Calculated properties

GW (G0W0@r2SCAN) predicts that 3R-molybdenum sulfide selenide [R3m, No. 160] has a computed minimum direct band gap of 1.95 eV, a quasiparticle renormalization factor Z at the VBM of 0.74, a quasiparticle weight at the conduction band minimum of 0.76, a computed energy gap including spin-orbit interaction of 1.25 eV and a computed SOC-corrected minimum direct gap of 1.86 eV. Experimentally, MoSeS (P3m1) has an optical gap of 1.78 eV (film, 1 layer, 0 K, photoluminescence of the neutral exciton).
hybrid DFT (HSE06) gives Cr2Ra2FrF11 [I4/mmm, No. 139] a computed minimum direct band gap of 5.89 eV and a computed energy gap including spin-orbit interaction of 5.86 eV.